DFT results

Formula, Symmetry, System, Method, Remark, Calculated smallest direct gap [eV], experiment
HfZrS2Se2, P3m1, "+2.4% equibiaxial strain in (0001), other strain components zero", r2SCANh, -, 1.927, -
GaZnInO4, R3m, -, B3LYP, -, 3.292, "GaZnInO4 (R-3m): band gap 3.27 eV (powder, optical gap)"
MgSiN2, R3m, -, GW (G0W0@PBEsol), -, 3.135, "MgSiN2 (Pna21): smallest direct gap 6.35 eV (film, optical transmittance)"
GeSnO4, Cmmm, -, hybrid DFT (HSE06), -, 2.423, -
AlB3N4, Pm, -, LAK, -, 4.481, -
Ga2SeS, P-6m2, -2.4% [11-20] uniaxial strain, optB88-vdW, -, 1.053, -
Au2O3, Fdd2, -, AM05, -, 1.007, -
delafossite CuInO2, R-3m, (11-20) in-plane biaxial strain of +2.25%, PW91, doubtful: the gap is so narrow that the bands may be crossed or inverted, 0.441, -
MgZnO2, P-4m2, under 15 GPa, DFT (PBE), -, 2.274, "MgZnO2 (alloy, P63mc): band gap 4.5 eV (film)"
CdPbSSe, R3m, in the unit cell of MgPbSSe, DFT (PBE), -, 1.001, -
HfSnPt2S8, C2/m, -, mBJ, -, 1.639, -
Pb3TiZr2O9, Cmmm, under 6 GPa, DFT (r2SCAN), -, 2.981, -
GeSi2N4, Pm, -1.5% uniaxial strain along [010], DFT (r2SCAN), -, 4.381, -
W4Se5Te3, P3m1, "-3.6% biaxial strain in the (0001) plane, other dimensions held", PBE+D3(BJ), -, 0.955, -
La2Lu2N3F3, Pm, -, mBJ, -, 2.977, -
BiNbO4, Cmmm, -, PBE0@PBE, -, 3.487, "BiNbO4 (P-1): band gap 3.36 eV (powder, diffuse reflectance)"